Computed values

[MACE-MPA-0 (machine-learned potential)] MgB2TiO6 (R-3): V/N = 9.4 A^3/atom
[PBE+D3] SiO2 (silicon(IV) oxide) (C2/c), under biaxial strain of -0.75% in the (001) plane: V/N = 14.1 A^3/atom [expt.: unstrained SiO2 (C2/c): volume = 17.22 Å³/atom (diffraction)]
[PET-OMAD-S (machine-learned potential)] Si2GeP4 (P21/m): V/N = 21.7 A^3/atom
[MACE-MPA-0 (machine-learned potential)] NaTiNBr (R3m), under biaxial strain of +3% in the (0001) plane: V/N = 17.4 A^3/atom
[PBE+D3] SrO (strontium monoxide) (P6_3/mmc), initial space group P63/mmc: V/N = 20.5 A^3/atom [expt.: SrO (Fm-3m): volume = 17.01 Å³/atom (diffraction)]
[PBEsol] K2AgVSe4 (Fddd), -1% biaxial strain in the (001) plane: V/N = 27.4 A^3/atom [expt.: unstrained K2AgVSe4 (Fddd): volume = 28.67 Å³/atom (diffraction)]
[PBE] V6Co6C (Fd-3m): V/N = 11.4 A^3/atom
[SevenNet-0 (machine-learned potential)] Ta2WRu9 (P4/mmm), under biaxial strain of -1% in the (001) plane: V/N = 14.8 A^3/atom